Within PBE+D3(BJ), a sheet of SnPt2Se3S3 is found to have a unit-cell edge length a of 3.683 Å, an average nearest-neighbor distance ⟨dNN⟩ of 2.510 Å and a distance between the outermost atomic planes of 13.02 Å.

Within PBE+U, monoclinic GdLaP10 (P21/m) is found to have a unit-cell edge length a of 5.457 Å, a b-axis length of 9.589 Å, a c of 10.14 Å and a lattice angle β of the conventional cell of 102.2 degrees.

PrCo4B (P6/mmm) was studied in DFT (PBE), where its unit-cell edge length a equals 5.123 Å and its c equals 6.821 Å. When it is measured, a = 5.118, c = 6.888 Å (diffraction).

Within DFT (PBE), PtNiAl2 (Pmn21) (+1% biaxial strain in the (100) plane) is found to have a unit-cell edge length a of 4.106 Å, a b-axis length of 5.271 Å, a c of 5.257 Å, a mass density of 8.985 g/cm³, an average nearest-neighbor distance ⟨dNN⟩ of 2.512 Å and a shortest Pt nearest-neighbour distance of 2.547 Å.

tetragonal Al2Mo (P4/mmm) was studied in DFT (PBE), where its unit-cell edge length a equals 4.564 Å, its c equals 2.760 Å, its mass density equals 4.330 g/cm³, its average nearest-neighbor distance ⟨dNN⟩ equals 2.667 Å, its shortest Mo nearest-neighbour distance equals 2.667 Å and its distance from Mo to its farthest first-shell neighbor equals 2.760 Å.

Within PBE+U, hexagonal Cr3InO8Zn (P63mc) is found to have a unit-cell edge length a of 5.956 Å and a c of 9.735 Å.

Within DFT (PBE), Si5C3Ge2 (R3m) is found to have a unit-cell edge length a of 3.286 Å, a c of 44.53 Å, a mass density of 3.849 g/cm³, an average nearest-neighbor distance ⟨dNN⟩ of 2.002 Å, a shortest C nearest-neighbour distance of 1.898 Å and a distance from C to its farthest first-shell neighbor of 1.981 Å.

Within DFT (PBEsol), rhombohedral CoPd (R-3m) (-0.75% biaxial strain in the (10-10) plane) is found to have a unit-cell edge length a of 2.655 Å, a c of 12.58 Å, a mass density of 10.80 g/cm³, an average nearest-neighbor distance ⟨dNN⟩ of 2.594 Å, a shortest Co nearest-neighbour distance of 2.594 Å and a distance from Co to its farthest first-shell neighbor of 2.655 Å.

VSi5C6 (P-4m2) (at 7.5 GPa) was studied in DFT (PBEsol), where its unit-cell edge length a equals 3.057 Å, its c equals 13.05 Å, its mass density equals 3.586 g/cm³, its average nearest-neighbor distance ⟨dNN⟩ equals 1.869 Å, its shortest V nearest-neighbour distance equals 1.912 Å and its distance from V to its farthest first-shell neighbor equals 1.912 Å.

Within DFT (PBE), orthorhombic Al6Re (Cmcm) (+1.6% uniaxial strain along [100]) is found to have a unit-cell edge length a of 7.751 Å, a b-axis length of 6.607 Å, a c of 9.048 Å, a mass density of 4.990 g/cm³, an average nearest-neighbor distance ⟨dNN⟩ of 2.587 Å and a shortest Re nearest-neighbour distance of 2.536 Å. In the lab, unstrained Al6Re (Cmcm) shows a density of 5.1 g/cm³ (X-ray).

chalcopyrite MgSiN2 (I-42d) was studied in DFT (PBEsol), where its unit-cell edge length a equals 4.610 Å, its c equals 7.989 Å, its mass density equals 3.145 g/cm³ and its average nearest-neighbor distance ⟨dNN⟩ equals 1.840 Å. Experimentally, MgSiN2 (Pna21) has a density of 3140 kg/m³ (ceramic, 300 K).

Within DFT (PBE), MoVC2 (Pmma) (+1% biaxial strain in the (010) plane) is found to have a unit-cell edge length a of 5.579 Å, a b-axis length of 2.868 Å, a c of 5.052 Å, a mass density of 7.024 g/cm³, an average nearest-neighbor distance ⟨dNN⟩ of 2.160 Å and a shortest V nearest-neighbour distance of 2.146 Å.